Computed values

C6H11AuCl2S3 (space group P212121) (+2% [001] uniaxial strain) was studied in HSE06+D3, where its volume equals 13 Å³ per atom. In the lab, unstrained C6H11AuCl2S3 (P212121) shows a volume of 12.50 Å³/atom (173 K, diffraction). Within MACE-MPA-0 (machine-learned potential), Fe2NpSi2 (space group I4/mmm) (ε_biax = +3% in the (001) plane) is found to have a volume of 15 Å³ per atom. Within HSE06+D3(BJ), ZrTi3Se8 (space group R-3m) is found to have a volume of 22 Å³ per atom. Within DFT (PBEsol), CdZn5GeO8 (space group Immm) is found to have a volume of 11 Å³ per atom. C4H4N8 (space group P21/c) (under an applied pressure of 1.5 GPa) was studied in r2SCAN+D4, where its volume equals 9 Å³ per atom. When C4H4N8 (P21/c) at ambient pressure is measured, the volume is 10.52 Å³/atom (293 K, diffraction). V (space group Im-3m) (ε_biax = +1% in the (111) plane) was studied in DFT (r2SCAN), where its volume equals 13 Å³ per atom. Measurements on unstrained V (Im-3m) find a volume of 13.73 Å³/atom (diffraction). Within DFT (PBEsol), Pb6STe5 (space group C2/m) is found to have a volume of 32 Å³ per atom. GdCsSeS (space group P2/m) was studied in hybrid DFT (HSE06), where its volume equals 32 Å³ per atom.